First-principles data

[PBE] Al2TaNbO8 [Cm], +2.4% biaxial strain in the (010) plane: calculated E_g = 3.76 eV
[rev-vdW-DF2] Ge2 In1 O5 Sb1 [P3m1, no. 156]: density = 5.370 g/cm^3, mean nearest-neighbour distance = 2.092 angstrom, unit-cell edge length a = 3.384 angstrom, lattice constant c = 14.40 angstrom, mean distance d_avg of the 3 nearest atoms from the In site = 2.428 angstrom
[PBEsol] GeS, sheet: valence band maximum below the vacuum level = 4.59 eV
[PET-MAD-S 1.6 (machine-learned potential)] Nb1 S8 Ta2 W1 [P2/m, no. 10]: Hill shear modulus = 66.58 GPa, E_Hill = 155.2 GPa, VRH Poisson's ratio = 0.165, longitudinal sound velocity v_l (polycrystalline) = 5.050 km s⁻¹, transverse wave speed c_T in a polycrystalline solid = 3.198 km s⁻¹, Θ_D (elastic) = 392.3 K
[r2SCAN] Ag1 W1 [Pmma, no. 51]: E_f = 0.73 eV/atom
[WC] 2H-SiC [P63mc], started as wurtzite (remark: doubtful: it includes the strain energy of another functional's geometry): energy relative to the R3m phase = 3.22 meV atom⁻¹
[PBEsol] Ge2 Nb1 Ti1 [Pmmm, no. 47], at the lattice parameters of HfTiGe2: calculated E_g = 0.00 eV
[LDA] C2 Si1 W1 [P63mc, no. 186]: unit-cell edge length a = 3.068 angstrom, lattice constant c = 11.12 angstrom, density = 8.650 g/cm^3, mean nearest-neighbour distance = 1.915 angstrom
[PBE+U] O5 Sn1 V2 [Cmc21, no. 36]: total magnetic moment per atom = 0.00 μB per atom
[PBE] N3 Nb2 Ti1 [C2/m, no. 12] (remark: doubtful: it includes the strain energy of another functional's geometry): E_f = -1.44 eV/atom
[HSE06@PBE] ordered Cd0.5Zn0.5Sn0.5Ge0.5O3 [R3, no. 146], applied [0001]–[1-100] shear of +3.6%: calculated minimum direct band gap = 3.332 eV
[PET-OMat-S (machine-learned potential)] NbAlB4 [Pmmm]: E_f = -0.33 eV/atom
[HSE06] hexagonal lanthana, (11-20)-plane biaxial strain: -3%: calculated E_g = 5.18 eV; vs experiment: unstrained La2O3 (P-3m1): band gap 5.5 eV (optical edge)
[HSE06+D3(BJ)] ordered In0.4Ga0.2Al0.4P [R3m, no. 160]: calculated E_g = 1.94 eV
[PBEsol] matlockite-type BaFI, uniaxial [110] strain of -0.75%: mean atomic volume = 27.7 Å³ per atom; vs experiment: unstrained BaFI (P4/nmm): volume 28.74 Å³/atom (diffraction)
[PET-OMAD-S (machine-learned potential)] ordered In0.5Al0.5P0.5Sb0.5 [P3m1, no. 156], (11-20)-plane biaxial strain: +2.25%: mean atomic volume = 27.9 Å³ per atom
[LDA] silver: mean atomic volume = 16.2 Å³ per atom; vs experiment: volume 17.06 Å³/atom (diffraction)
[LDA] Cd3In [Pm-3m]: frequency of the lowest Γ-point optical mode (negative values denote imaginary frequencies) = 59.18 cm-1
[PW91] Mg1 P2 Ru1 [R3m, no. 160]: D(E) averaged from about 0.2 eV below to about 0.2 eV above E_F = 0.872 states/eV per atom, average Fermi velocity = 3.349 10⁵ m/s
[B3LYP] Zr2TiSiO8 [I-4m2], -2% biaxial strain in the (001) plane: calculated E_g = 5.44 eV
[PBE] cubic barium stannate [Pm-3m, no. 221], optimized from Pm-3m input geometry: bulk elastic modulus = 119 GPa; vs experiment: bulk modulus 145.8 GPa (polycrystal, 95% dense, ultrasonic pulse-echo)
[PBE] Ag1 Cl2 Cu1 [R3m, no. 160], at p = 1.5 GPa (remark: without LO-TO splitting): highest phonon wavenumber at q = 0 (without LO–TO splitting) = 257 cm-1
[PBE] S4 Tl2 Zn1 Zr1 [C2/m, no. 12], (001) in-plane biaxial strain of +3%, no out-of-plane cell relaxation: mean nearest-neighbour distance = 2.665 angstrom, minimum first-shell coordination distance d_min of Tl = 2.965 angstrom, maximum first-shell bond length around thallium = 3.825 angstrom
[PBE] Ge1 Ni1 Pd1 Si1 [P21/m, no. 11], (001)-plane biaxial strain: +4.5%: D(E) averaged from about 0.2 eV below to about 0.2 eV above E_F = 0.339 states/eV per atom, strain energy per atom = 30.09 meV atom⁻¹, average in-plane stress (tensile positive) = 6.717 GPa
[PBEsol] C15 ZrMo2: mean atomic volume = 17.8 Å³ per atom; vs experiment: volume 18.20 Å³/atom (diffraction)
[PBEsol] Al1 Co1 Cu1 Ir1 [F-43m, no. 216]: D(E) averaged from about 0.2 eV below to about 0.2 eV above E_F = 1.039 states/eV per atom, average Fermi velocity = 2.726 10⁵ m/s, degree of spin polarisation around E_F = -60.45 %, maximum spin magnetic moment on a single atom = 0.875 μ_B, direction-averaged ω_p = 4.960 eV, orientationally averaged ρλ figure of merit = 8.074 10⁻¹⁶ Ω m²
[r2SCAN+rVV10] rock-salt zirconium nitride: mean atomic volume = 12.0 Å³ per atom; vs experiment: volume 11.99 Å³/atom (diffraction)
[GFN1-xTB (tight binding)] GaAlP2 [P3m1], at 1 GPa (remark: without LO-TO splitting): highest phonon wavenumber at q = 0 (without LO–TO splitting) = 381 cm-1
[GFN1-xTB (tight binding)] Mo1 Nb1 S8 W2 [P3m1, no. 156], (0001) in-plane biaxial strain of +1.6%, no out-of-plane cell relaxation: D(E) averaged from about 0.4 eV below to about 0.4 eV above E_F = 0.255 states/eV per atom, strain energy per atom = 5.644 meV atom⁻¹, average in-plane stress (tensile positive) = 3.120 GPa
[CHGNet 0.3.0 (machine-learned potential)] fluorite-type AuGa2: Hill shear modulus = 3.82 GPa, E_Hill = 11.25 GPa, elastic tensor component C11 = 74.60 GPa, elastic tensor component C12 = 68.75 GPa, elastic tensor component C44 = 4.56 GPa, VRH Poisson's ratio = 0.473
[PBE] CaCeFe2O6 [R32]: maximum spin magnetic moment on a single atom = 2.539 μ_B
[PBE+D3(BJ)] As1 B6 N5 [Amm2, no. 38]: D(E) averaged from about 0.4 eV below to about 0.4 eV above E_F = 0.091 states/eV per atom